Simulation summary

formula & space group & case & theory & remark & result & experimental value \\
\hline
PdAl2 & Fm-3m & - & r²SCAN & - & atomic volume 17.1 Å3/atom & - \\
NbN & Pm$\bar{3}$m & - & r2SCAN+rVV10 & - & DOS within ~0.2 eV of E$_{F}$ 0.795 states/eV per atom & - \\
ScTiW$_{4}$ & F$\bar{4}$3m & - & PBEsol & - & K$_{0}$ 211 GPa & - \\
Co$_{3}$AgC & Pm$\bar{3}$m & - & HSE06 & doubtful & formation energy per atom 0.07 eV atom⁻¹ & - \\
Y$_{2}$TeSeH$_{2}$ & P$\bar{6}$m2 & - & TASK & - & average electron effective mass 0.34 mₑ & - \\
ZnIn$_{3}$AsSe$_{4}$ & P1 & - & r²SCAN & doubtful & static dielectric constant ε$_{0}$ 10.9 & - \\
Rb2NbSeCl5 & I4mm & - & PET-MAD-S 1.6 (machine-learned potential) & - & lowest Γ-point phonon frequency excluding acoustic modes (imaginary reported as negative) 26.49 cm-1 & - \\
ordered Sb$_{2}$Te$_{0.5}$Se$_{2.5}$ & Cm & - & rVV10 & - & K$_{0}$ 37 GPa & - \\
MgPtTe & F$\bar{4}$3m & - & r²SCAN & - & formation energy per atom -0.73 eV atom⁻¹ & - \\
MgAu4Sn & F-43m & - & N12 & - & calculated bandgap energy 0.00 eV & - \\
Sr2InSi & Amm2 & - & HSEsol & - & calculated bandgap energy 0.00 eV & - \\
NaInI$_{4}$ & I$\bar{4}$ & - & PBEsol & without LO-TO splitting & ω$_{max}$(Γ) 182 cm-1 & - \\
Ni$_{3}$In & Pm$\bar{3}$m & - & SevenNet-0 (machine-learned potential) & - & formation energy per atom -0.06 eV atom⁻¹ & Ni3In (P63/mmc): formation enthalpy = -46.93 kJ/mol (298.15 K, experimental value quoted from Schmid) \\
ordered Sn$_{0.125}$Ge$_{0.125}$Si$_{0.75}$ & Pmm2 & - & HSE06 & - & atomic volume 22.0 Å3/atom & - \\
SrZn$_{3}$In & I4mm & - & SevenNet-l3i5 (machine-learned potential) & without LO-TO splitting & ω$_{max}$(Γ) 151 cm-1 & - \\
Gd$_{2}$BiO$_{2}$ & I4/mmm & - & HSE06 & - & calculated bandgap energy 0.00 eV & - \\
Mg$_{2}$Hg$_{2}$SSe$_{3}$ & P3m1 & (10$\bar{1}$0) in-plane biaxial strain of -2% & HSE06 & without LO-TO splitting & ω$_{max}$(Γ) 355 cm-1 & - \\
Sr2MgPbTe4 & P2/m & - & PBEsol & without LO-TO splitting & ω$_{max}$(Γ) 178 cm-1 & - \\
Hf2TiZr6Ag3 & Cmmm & +3% biaxial strain in the (001) plane, other dimensions held & r²SCAN & - & mean NN distance 3.094 Å; minimum distance from Ti to its nearest neighbors 3.134 Å; distance from Ti to its farthest first-shell neighbor 3.227 Å & - \\
InGa2AlAs4 & R3m & - & SCAN & - & formation energy per atom -0.39 eV atom⁻¹ & - \\
MgGeN2 & I-42d & at 3 GPa & PET-OMat-S (machine-learned potential) & - & atomic volume 11.8 Å3/atom & - \\
KNa$_{2}$PO$_{3}$S & Cm & (001) in-plane biaxial strain of -0.5% & LDA & - & calculated bandgap energy 3.78 eV & - \\
HfSe$_{2}$ & Pca2$_{1}$ & - & TPSS & - & calculated bandgap energy 0.87 eV & HfSe2 (P-3m1): band gap = 1.13 eV \\
Cu$_{2}$ThSb$_{2}$ & P$\bar{3}$m1 & lattice parameters set to Na$_{2}$ThSb$_{2}$ values & r²SCAN & without LO-TO splitting & ω$_{max}$(Γ) 145 cm-1 & - \\